First-principles data

Measurements on Ge (Fd-3m) find a volume of 22.64 Å³/atom (298 K, diffraction). SevenNet-l3i5 (machine-learned potential) predicts that simple cubic Ge in Pm-3m has an average volume per atom of 19 Å³/atom.

LAK gives ordered KTa₀.₅Nb₀.₅O₃ in R3m (-1.5% biaxial strain in the (11-20) plane) a theoretical Eg^dir of 2.635 eV.

DFT-PBEsol gives Pb₃Ta₂O₈ in C2 a theoretical electronic band gap of 2.9 eV.

PBE+D3(BJ) gives ordered W₀.₅Mo₀.₅O₂ in Cm (at 1.5 GPa) a lowest optical phonon frequency at Γ (imaginary shown as negative) of 191.3 cm⁻¹, an average ε∞ of 9.562 and a directionally averaged long-wavelength refractive index of 3.092.

HSE06@PBE predicts that Ca₂CdSnF₈ in P4mm (on the lattice of Ca2PbSnF8) has a theoretical Eg^dir of 4.555 eV.

r²SCAN+rVV10 predicts that SnSi₆C₅Ge₂ in R3m has an average DOS within approximately ±0.4 eV of the Fermi level of 0.120 states/eV per atom.

DFT (LDA) gives Ba₂PSbS₆ in Fm3̄m an average volume per atom of 23 Å³/atom.

DFT-r2SCAN predicts that ordered Hf₀.₂₅Zr₀.₇₅O₂ in I4̄2m (-0.75% biaxial strain in the (110) plane) has a theoretical electronic band gap of 4.7 eV.